DFT results

3R-MoSe2 (R3m) by rev-vdW-DF2 -> calculated smallest direct gap 1.488 eV; vs measured: MoSe2 (P63/mmc): smallest direct gap 1.47 eV (single crystal, optical absorption)
intermetallic CrMn2Ni (P4/mmm, No. 123), +0.75% axial strain in the [100] direction by LDA (remark: doubtful) -> density of states within about 0.2 eV of the Fermi level 1.105 states/eV per atom, mean Fermi velocity 1.938 10⁵ m/s, spin polarisation near the Fermi level -15.41 %, largest spin moment on one atom 2.807 μB
FePtNi10 (C2/m), -2.4% uniaxial strain along [010] by GGA-PBEsol -> lowest optical phonon at the zone centre (negative if imaginary) 106.6 cm⁻¹
palmierite-type Ba3Nb2O8 by DD-RSH-CAM -> calculated band gap 7.72 eV
intermetallic CdRuPdIn (F-43m, No. 216) by GGA-PBEsol -> volume 16.3 Å³/atom
ZrTiNb2N2 (zirconium titanium niobium nitride) (Pm, No. 6) by GGA-PBEsol -> volume 13.4 Å³/atom
Al4NP3 (Amm2, No. 38), at 8 gigapascals by GGA-PBEsol -> lowest optical phonon at the zone centre (negative if imaginary) 65.62 cm⁻¹
GeSi5 (C2/m, No. 12) by LDA (remark: doubtful: it includes the strain energy of another functional's geometry) -> energy of formation 0.01 eV/atom
TiGeO4 (I-4m2), -2.4% biaxial strain in the (001) plane by GGA-PBEsol -> strain normal to the (001) plane 2.986 %
bcc niobium, +0.75% axial strain in the [001] direction by HSE03+SOC -> density of states within about 0.2 eV of the Fermi level 1.346 states/eV per atom, mean Fermi velocity 6.266 10⁵ m/s
TiNbSb (I4/mmm) by MS2 -> density of states within about 0.2 eV of the Fermi level 0.687 states/eV per atom
Ta4BN (I-4m2, No. 119) by GGA-PBEsol -> calculated band gap 0.00 eV
intermetallic W7Ag (C2/m, No. 12) by SevenNet-0 (machine-learned potential) (remark: without LO-TO splitting) -> top optical phonon 194 cm-1
In6LuScO2 (indium lutetium scandium oxide) (Fm-3m, No. 225) by r²SCAN -> density 7.376 g/cm³, mean distance to the nearest neighbour 2.562 Å, lattice constant a 9.462 Å, mean distance from the In site to its 2 nearest neighbours 2.366 Å
KAlTe2 (potassium aluminum telluride) (C2, No. 5), at the lattice parameters of KAlSe2 by GGA-PBEsol -> static permittivity 7.6
intermetallic Ba6SrMg2Ca3 (Imm2, No. 44) by LDA (remark: doubtful: it includes the strain energy of another functional's geometry) -> energy of formation 0.03 eV/atom